Computed values

PBEsol run on Mn4SnN4 [No. 215] (remark: doubtful) finished: theoretical density = 5.846 g cm⁻³, nearest-neighbor distance averaged over all atoms = 1.943 Å, length of lattice vector a = 4.821 Å, ⟨dNN⟩ (Mn site, 4-fold coordination) = 1.964 Å
LDA run on CsO (cesium peroxide) [No. 71] finished: computed direct band gap = 1.925 eV
PBEsol run on CdSiAs2 (cadmium silicon arsenide) [No. 160], (0001) plane strained biaxially by -1.2% finished: strain component in the direction normal to (0001) = 0.845 %
HSE06@PBE run on CaCdBr4 [No. 10] finished: computed direct band gap = 4.135 eV
WC run on NbMoN2 [No. 164] finished: near-Fermi-level density of states (DOS, window half-width ≈ 0.2 eV) = 0.399 states/eV per atom
rev-vdW-DF2 run on GeSe (germanium selenide) [No. 194] finished: average volume per atom = 22.9 Å³/atom; vs measured: GeSe (Pnma): volume 22.91 Å³/atom (diffraction)
PBE+D3(BJ) run on Ga2TeSe [No. 164], (0001) plane strained biaxially by +1.2% finished: length of lattice vector a = 3.981 Å, unit cell dimension c = 32.33 Å, theoretical density = 5.181 g cm⁻³, nearest-neighbor distance averaged over all atoms = 2.524 Å, shortest bond length from Te to its first coordination sphere = 2.652 Å, maximum first-shell bond length around tellurium = 2.653 Å
PBE run on MgSnAl4O8 [No. 216] (remark: doubtful) finished: harmonic average of the effective mass of holes over crystal directions = 1.647 m0
PBE run on YTaO4 (yttrium tantalate) [No. 115] (remark: doubtful: it includes the strain energy of another functional's geometry) finished: formation energy = -3.05 eV/atom; vs measured: YTaO4 (M' monoclinic, P2/c): formation enthalpy -2067 kJ/mol (powder, 298 K, oxide melt solution calorimetry with literature oxide enthalpies)
r2SCANh run on SrZrO2Se [No. 123], in the unit cell of SrZrO2S finished: computed band-gap energy = 3.09 eV
r2SCAN run on Ta2NbVO10 [No. 6], under uniaxial strain of +1% in the [100] direction finished: average volume per atom = 13.5 Å³/atom
rev-vdW-DF2 run on AlB3N4 [No. 25], 0.5 GPa finished: length of lattice vector a = 2.645 Å, cell length b = 6.297 Å, unit cell dimension c = 4.716 Å, theoretical density = 2.441 g cm⁻³, nearest-neighbor distance averaged over all atoms = 1.502 Å, shortest bond length from N to its first coordination sphere = 1.368 Å